At the DFT-PBEsol level, MgPbHfTiO6 (R3m, No. 160) shows a CBM effective mass of 1.10 m_0. At the PET-OMAD-S (machine-learned potential) level, a 2D form of SnGeSb4Te2Se6 shows a formation energy from the elements of -0.2 eV/atom. According to DFT-PBE, In6P5As (R3, No. 146) has a cell volume per atom of 27 Å³ per atom. According to DFT (LDA), CoNiSi4 (P4/mmm) has a density of states within about 0.2 eV of the Fermi energy of 0.207 states/eV per atom. According to DFT-PBE, the (1 1 0) face of FeCoMn2 (F-43m, No. 216) (4.0 Å slab) has a mean nearest-neighbour distance of 2.370 Å, a separation of the film's two opposite outermost atomic planes of 2.868 Å and a smallest interatomic separation of 2.254 Å. According to DFT-PBE, InGa2As3 (Imm2, No. 44) has a calculated electronic band gap of 0.2 eV. According to SevenNet-l3i5 (machine-learned potential), the (1 0 0) face of CoNiGeSi (P21, No. 4) (13.7 Å slab) has a surface energy σ of 0.7 J/m^2. According to DFT-PBEsol, the (1 1 0) face of c-boron nitride (12.8 Å slab) has an electron affinity of 4.3 eV. When BN (cubic, F-43m) is measured, the electron affinity is -0.3 eV. At the r2SCAN+D3(BJ) level, a 2D form of 3R-gallium monoselenide (thickness of 3 layers) shows a calculated min. direct gap of 1.719 eV. Experiment gives GaSe (R3m) a band gap of 2.3 eV (film, doped, 3 layers, 77 K, Scanning tunnelling spectroscopy). At the PBE0 level, a phosphorus-for-sulfur substitution (next to 1 Zn) in Y4MgZnS8 (F-43m, No. 216) (x_P = 6.25%) (remark: doubtful) shows a calculated max. energy gap near EF of 0.847 eV and a calculated gap between the highest occupied and lowest unoccupied levels of 0.000 eV. According to PW91, Ba2AgSb (Fm-3m, No. 225) has a calculated electronic band gap of 0.2 eV. At the optB88-vdW level, a sheet of Bi3SbSeTe5 (Cm) (1 layer) (remark: doubtful) shows an ionisation energy of 5.3 eV. According to DFT-PBE, the (1 0 0) face of WGeSi (I4mm, No. 107) (4.9 Å slab) has a mean nearest-neighbour distance of 2.526 Å, a separation of the film's two opposite outermost atomic planes of 3.630 Å and a smallest interatomic separation of 2.420 Å. According to DFT (LDA), a tin-for-bismuth substitution in tetragonal bismuth(III) oxyiodide (P4/nmm, No. 129) (1/8 substitution) has a calculated max. energy gap near EF of 0.935 eV and a calculated gap between the highest occupied and lowest unoccupied levels of 0.000 eV. As measured, undoped BiOI (matlockite (PbFCl type), P4/nmm) has a band gap of 1.89 eV (single crystal, indirect). At the HSE06@PBE level, GeSiO4 (Cmmm, No. 65) shows a calculated electronic band gap of 5.0 eV. According to DFT-PBE, Na2InAl (I-4m2, No. 119) has a density of states within about 0.4 eV of the Fermi energy of 0.202 states/eV per atom. At the DFT-PBEsol level, AlBN2 (P3m1, No. 156) shows a length of lattice vector a of 2.851 Å and a cell length c of 4.665 Å. According to r2SCAN+rVV10, NaCrSe2 (R-3m, No. 166) has a largest on-site spin moment of 2.957 μB. When it is measured, the ordered moment is 2.3 μB (for Cr, neutron diffraction). At the PBE+D3 level, a 2D form of Bi2Te3 (dibismuth tritelluride) (R-3m, No. 166) (layer number N = 1) shows an electron affinity of 4.3 eV. As measured, Bi2Te3 (R-3m) has an electron affinity of 5.2 eV. According to DFT-PBE, a neutral S-on-Ga antisite in a sheet of GaS (36-atom cell) (remark: doubtful) has an ionisation energy of 6.1 eV. According to DFT-PBE, SiSeS (I212121, No. 24) has a modulus of rigidity (Hill average) of 16.57 GPa, a VRH Young's modulus of 39.72 GPa, an E_mix (ref. SiS2 and SiSe2, both I-42d) of 6.863 meV/atom, a Poisson's ratio (Voigt–Reuss–Hill average) of 0.198, a longitudinal sound speed in the polycrystalline material of 3.803 km/s and a shear sound speed (polycrystalline) of 2.333 km/s. At the DFT-PBE level, the (1 1 0) face of Cs2NiF6 (caesium hexafluoronickelate(IV)) (Fm-3m, No. 225) (9.4 Å slab) shows an electron affinity of 5.8 eV. At the DFT (LDA) level, the (010) surface of Mg2ZnO3 (Immm) (4.2 Å film) shows an ionisation energy of 5.3 eV. According to DFT-PBEsol, the (1 0 0) face of InAlP2 (Pmn21, No. 31) (4.0 Å slab) has a surface energy σ of 0.6 J/m^2. At the DFT-PBEsol level, the (001) surface of ScGe (Cmcm) (11.2 Å film) shows a surface energy σ of 1.4 J/m^2. According to DFT-PBEsol, Sb substituting for Se in Cu3TaSe4 (P-43m) (1 in 16) has an energy of substitution of 2.1 eV. According to PBE+D3(BJ), AsP (Cmc21, No. 36) has a density of 4.468 g/cm³, a mean nearest-neighbour distance of 2.373 Å, a length of lattice vector a of 3.557 Å, a cell parameter along the b axis of 10.55 Å, a cell length c of 4.194 Å and an average distance from P to its 3 nearest neighbors of 2.380 Å. At the DFT-PBE level, La substituting for Ca in CaF2 (Fm-3m) (1 in 8) (remark: doubtful) shows a total spin magnetic moment of the cell of 0.928 μB and a largest on-site spin moment of 0.271 μB. According to DFT-PBEsol, a neutral missing germanium atom in GeSi2C2Sn (P3m1, No. 156) (24-atom supercell, referenced to the pure elements) (remark: doubtful) has a formation energy E_f of 0.1 eV. At the DFT-PBEsol level, the (001) surface of α-ZrSi (Pnma) (7.9 Å film) shows a surface energy σ of 2.5 J/m^2. According to DFT-PBEsol, the (1 0 0) face of ZrTiO4 (zirconium titanate) (C2/m, No. 12) (6.1 Å slab) has a surface energy σ of 0.6 J/m^2. According to DFT (LDA), Ca2MoWO8 (I-4) has a bulk modulus K of 95 GPa.